First-principles data

## LaCuSb2O7Cl in P4/mmm
r2SCAN meta-GGA results
total magnetic moment per atom: 0.1 μB per atom

## Ti3WO8 in Immm, +2.4% biaxial strain in the (001) plane
HSE06 hybrid DFT results
largest on-site spin moment: 1.164 μ_B

## bismuth oxyselenide (Bi2O2Se) in I4/mmm, +0.75% shear strain between [001] and [100]
LDA (VWN) results
remark: doubtful
hole effective mass (harmonic mean over directions): 0.465 mₑ
lab value: unstrained Bi2O2Se (I4/mmm): hole mass 2.41 m_e (single crystal, longitudinal, ARPES)

## Cu4PdSr in P-6m2, -1.5% biaxial strain in the (0001) plane
r2SCAN meta-GGA results
strain energy: 3.777 meV/atom
avg. in-plane stress (+ = tension): -2.455 GPa

## Ag5ScAs in P4/mmm, on the lattice of ScPd5As
DFT (PBEsol) results
B0: 214 GPa

## Ni2AuCuSn4 in P-3m1
HSE06 hybrid DFT results
E_f: -0.2 eV atom⁻¹

## ordered CdBe2Se1.5Te1.5 in P3m1
DFT (PBEsol) results
second-order elastic constant C13: 34.55 GPa
second-order elastic constant C33: 128.6 GPa
second-order elastic constant C44: 23.60 GPa
Poisson's ratio (Hill): 0.291
longitudinal sound velocity vl (polycrystalline): 4.218 km s⁻¹
aggregate shear-wave velocity VS: 2.288 km s⁻¹

## PbBaGe2O6 in Fm-3m
MACE-MPA-0 (machine-learned potential) results
E_f: -1.8 eV atom⁻¹

## Pt5Au3 in R-3m
HSE06 hybrid DFT results
remark: doubtful: it includes the strain energy of another functional's geometry
E_f: 0.0 eV atom⁻¹

## Ga3Au3S3Te2Se in Cm
r2SCAN meta-GGA results
E_f: -0.2 eV atom⁻¹

## Ga2WOF5 in I4mm
DFT (PBEsol) results
remark: doubtful: the average over energy may be far from the value at the Fermi level itself, and can even change the other way
electronic DOS in a window of about ±0.2 eV centered on the Fermi energy: 0.578 states/eV per atom

## Ga3NiPdPtZr3 in P-62m
MACE-MPA-0 (machine-learned potential) results
polycrystalline shear modulus in the Voigt-Reuss-Hill approximation: 46.88 GPa
Hill Young's modulus EH: 126.1 GPa
second-order elastic constant C11: 207.6 GPa
second-order elastic constant C12: 96.59 GPa
second-order elastic constant C13: 121.0 GPa
second-order elastic constant C33: 143.1 GPa

## dizirconium carbide (Zr2C) in P-3m1
r2SCAN+D3(BJ)-ATM results
theoretical band gap Eg: 0.0 eV

## AgPt7 in R-3m
EAM (force field) results
polycrystalline shear modulus in the Voigt-Reuss-Hill approximation: 57.52 GPa
Hill Young's modulus EH: 159.4 GPa
second-order elastic constant C11: 346.5 GPa
second-order elastic constant C12: 210.9 GPa
second-order elastic constant C13: 179.7 GPa
second-order elastic constant C33: 284.2 GPa

## RuMnNb4 in Pmmn
MACE-MPA-0 (machine-learned potential) results
E_f: -0.1 eV atom⁻¹

## Al5IrNiCo2Ru in Amm2
r2SCAN+rVV10 results
total magnetic moment per atom: 0.1 μB per atom

## magnesium tetraboride (MgB4) in Pnma, +3.6% biaxial strain in the (001) plane
DFT (PBEsol) results
mean atomic volume: 9 Å3/atom
lab value: unstrained MgB4 (Pnma): volume 9.04 Å³/atom (diffraction)

## BaBF5 in Pmn21
MGGAC results
electron effective mass m*: 0.62 mₑ

## Sn2HfSe6 in R-3, +2% biaxial strain in the (0001) plane, other dimensions held
r2SCAN+D3(BJ) results
strain energy: 8.245 meV/atom
avg. in-plane stress (+ = tension): 2.455 GPa

## CuYSi in P4/nmm
BEEF-vdW results
electronic DOS in a window of about ±0.2 eV centered on the Fermi energy: 0.353 states/eV per atom

## RbBiS2 in R-3m
HSE06 hybrid DFT results
theoretical band gap Eg: 2.1 eV
lab value: band gap 1.36 eV (300 K, thermal gap)

## rock-salt strontium oxide
r2SCAN meta-GGA results
ΘD (elastic): 442.9 K
lab value: Debye temperature 438.1 K (rock salt, 298 K, from elastic constants, Hill average of single-crystal elastic constants, ultrasonic pulse)

## AlSiO3 in P-31m, +2% uniaxial strain along [1-100]
SCAN results
hole effective mass (harmonic mean over directions): 0.845 mₑ

## InCrTe4 in P2/m, -3% uniaxial strain along [010]
SevenNet-l3i5 (machine-learned potential) results
strain energy: 2.659 meV/atom
uniaxial stress (+ tensile, − compressive): -0.994 GPa

## MoCr4Al in F-43m, -0.75% uniaxial strain along [110]
PBEsol+DMFT results
highest long-lived on-site d-electron moment in the paramagnetic (PM) phase: 0.163 μ_B
largest instantaneous d-shell magnetic moment: 1.937 μ_B
quasiparticle mass enhancement factor m*/mb: 1.223

## LuYH2O2S2 in Pm, +2.4% biaxial strain in the (001) plane, other dimensions held
DSH results
threshold energy for strong absorption (10 per micrometer): 5.411 eV
reflectivity at 589 nm: 12.22 %
refractive index n (λ = 589 nm): 2.075
imaginary refractive index (589 nm): 0.000
refractive index n (λ = 193 nm): 2.878
imaginary refractive index (193 nm): 0.824

## cesium hexafluoroiridate(IV) (Cs2IrF6) in Fm-3m
r2SCAN meta-GGA results
length of lattice vector a: 9.010 angstrom
crystallographic density Dx: 5.194 g/cm^3
average nearest-neighbor distance: 2.235 angstrom
shortest bond length from Cs to its first coordination sphere: 3.199 angstrom
longest Cs bond length in the first coordination shell: 3.199 angstrom

## Al6NP4As in P3m1, at 2 GPa
HSE06 hybrid DFT results
mean atomic volume: 19 Å3/atom

## RhCaAs in P213, at 6 GPa
HSE06 hybrid DFT results
electronic DOS in a window of about ±0.4 eV centered on the Fermi energy: 0.215 states/eV per atom

## Ag3V in I4/mmm
r2SCAN-L results
remark: not the ground state
theoretical band gap Eg: 0.0 eV

## Ti2U in Fd-3m
DFT (PBEsol) results
crystallographic density Dx: 10.39 g/cm^3
average nearest-neighbor distance: 2.814 angstrom
length of lattice vector a: 7.528 angstrom
mean first-shell distance at the Ti site: 2.858 angstrom

## HgAgRbTe2 in I-4m2
HSE06 hybrid DFT results
mean atomic volume: 33 Å3/atom